orthorhombic MgSiN2 (magnesium silicon nitride) [Pna2_1, No. 33], temperature: 300; Boltzmann equation in PET-MAD, on a structure that the potential relaxed and DFT didn't; MLIP-BTE fraction of phonon thermal conductivity arising from intermode tunneling at 300 K 0.69 %; τ_4ph⁻¹/τ_tot⁻¹ for heat-carrying phonons at T = 300 K (machine-learned potential, Boltzmann equation) 2.0 %; phonon MFP at 50% of cumulative κL at 300 K from the Boltzmann transport equation with an MLIP 181.0 nm; aa component of the lattice thermal conductivity tensor at 300 K (phonon Boltzmann equation, ML interatomic potential) 46.32 W/mK; BTE-calculated LTC along the b axis at 300 K using a machine-learning force field (MLFF) 49.89 W/mK; κL along c at 300 K (MLIP-BTE) 49.50 W/mK
GaSiTe [R-3m], temperature: 300; Boltzmann equation in PET-MAD, on a structure that the potential relaxed and DFT didn't; MLIP-BTE fraction of phonon thermal conductivity arising from intermode tunneling at 300 K 0.19 %; τ_4ph⁻¹/τ_tot⁻¹ for heat-carrying phonons at T = 300 K (machine-learned potential, Boltzmann equation) 14.3 %; phonon MFP at 50% of cumulative κL at 300 K from the Boltzmann transport equation with an MLIP 258.1 nm; aa component of the lattice thermal conductivity tensor at 300 K (phonon Boltzmann equation, ML interatomic potential) 41.98 W/mK; BTE-calculated LTC along the b axis at 300 K using a machine-learning force field (MLFF) 41.98 W/mK; κL along c at 300 K (MLIP-BTE) 3.08 W/mK
AlSiCN [Pmn21], temperature: 300, grain: 20; Boltzmann equation in PET-MAD, on a structure that the potential relaxed and DFT didn't; MLIP-BTE fraction of phonon thermal conductivity arising from intermode tunneling at 300 K 0.06 %; τ_4ph⁻¹/τ_tot⁻¹ for heat-carrying phonons at T = 300 K (machine-learned potential, Boltzmann equation) 2.0 %; phonon MFP at 50% of cumulative κL at 300 K from the Boltzmann transport equation with an MLIP 365.8 nm; aa component of the lattice thermal conductivity tensor at 300 K (phonon Boltzmann equation, ML interatomic potential) 249.23 W/mK; BTE-calculated LTC along the b axis at 300 K using a machine-learning force field (MLFF) 216.98 W/mK; κL along c at 300 K (MLIP-BTE) 204.58 W/mK
sanmartinite (zinc tungstate), temperature: 300; Boltzmann equation in PET-MAD, on a structure that the potential relaxed and DFT didn't; MLIP-BTE fraction of phonon thermal conductivity arising from intermode tunneling at 300 K 11.53 %; τ_4ph⁻¹/τ_tot⁻¹ for heat-carrying phonons at T = 300 K (machine-learned potential, Boltzmann equation) 8.0 %; phonon MFP at 50% of cumulative κL at 300 K from the Boltzmann transport equation with an MLIP 8.3 nm; aa component of the lattice thermal conductivity tensor at 300 K (phonon Boltzmann equation, ML interatomic potential) 3.11 W/mK; BTE-calculated LTC along the b axis at 300 K using a machine-learning force field (MLFF) 2.01 W/mK; κL along c at 300 K (MLIP-BTE) 5.13 W/mK; vs expt.: thermal conductivity = 3.17 W/(m K) (along b, 300 K, steady-state longitudinal heat flow), thermal conductivity = 4.54 W/(m K) (along c, 300 K, steady-state longitudinal heat flow)
Mg4CdSe5 [R3m], temperature: 300; Boltzmann equation in PET-MAD, on a structure that the potential relaxed and DFT didn't; MLIP-BTE fraction of phonon thermal conductivity arising from intermode tunneling at 300 K 1.15 %; τ_4ph⁻¹/τ_tot⁻¹ for heat-carrying phonons at T = 300 K (machine-learned potential, Boltzmann equation) 14.4 %; phonon MFP at 50% of cumulative κL at 300 K from the Boltzmann transport equation with an MLIP 56.9 nm; aa component of the lattice thermal conductivity tensor at 300 K (phonon Boltzmann equation, ML interatomic potential) 11.32 W/mK; BTE-calculated LTC along the b axis at 300 K using a machine-learning force field (MLFF) 11.32 W/mK; κL along c at 300 K (MLIP-BTE) 5.31 W/mK
rhombohedral ZnAl10O16 [R3m, No. 160], temperature: 300; Boltzmann equation in PET-MAD, on a structure that the potential relaxed and DFT didn't; MLIP-BTE fraction of phonon thermal conductivity arising from intermode tunneling at 300 K 3.78 %; τ_4ph⁻¹/τ_tot⁻¹ for heat-carrying phonons at T = 300 K (machine-learned potential, Boltzmann equation) 2.4 %; phonon MFP at 50% of cumulative κL at 300 K from the Boltzmann transport equation with an MLIP 107.9 nm; aa component of the lattice thermal conductivity tensor at 300 K (phonon Boltzmann equation, ML interatomic potential) 20.65 W/mK; BTE-calculated LTC along the b axis at 300 K using a machine-learning force field (MLFF) 20.65 W/mK; κL along c at 300 K (MLIP-BTE) 15.31 W/mK
orthorhombic Mg2TaN3 [Cmc2_1, No. 36], temperature: 300; Boltzmann equation in PET-MAD, on a structure that the potential relaxed and DFT didn't; MLIP-BTE fraction of phonon thermal conductivity arising from intermode tunneling at 300 K 0.51 %; τ_4ph⁻¹/τ_tot⁻¹ for heat-carrying phonons at T = 300 K (machine-learned potential, Boltzmann equation) 2.4 %; phonon MFP at 50% of cumulative κL at 300 K from the Boltzmann transport equation with an MLIP 192.9 nm; aa component of the lattice thermal conductivity tensor at 300 K (phonon Boltzmann equation, ML interatomic potential) 29.91 W/mK; BTE-calculated LTC along the b axis at 300 K using a machine-learning force field (MLFF) 32.69 W/mK; κL along c at 300 K (MLIP-BTE) 37.75 W/mK
orthorhombic AgGaTeSe [I2_12_12_1, No. 24], temperature: 300; Boltzmann equation in PET-MAD, on a structure that the potential relaxed and DFT didn't; MLIP-BTE fraction of phonon thermal conductivity arising from intermode tunneling at 300 K 13.10 %; τ_4ph⁻¹/τ_tot⁻¹ for heat-carrying phonons at T = 300 K (machine-learned potential, Boltzmann equation) 26.9 %; phonon MFP at 50% of cumulative κL at 300 K from the Boltzmann transport equation with an MLIP 9.8 nm; aa component of the lattice thermal conductivity tensor at 300 K (phonon Boltzmann equation, ML interatomic potential) 0.74 W/mK; BTE-calculated LTC along the b axis at 300 K using a machine-learning force field (MLFF) 0.90 W/mK; κL along c at 300 K (MLIP-BTE) 0.75 W/mK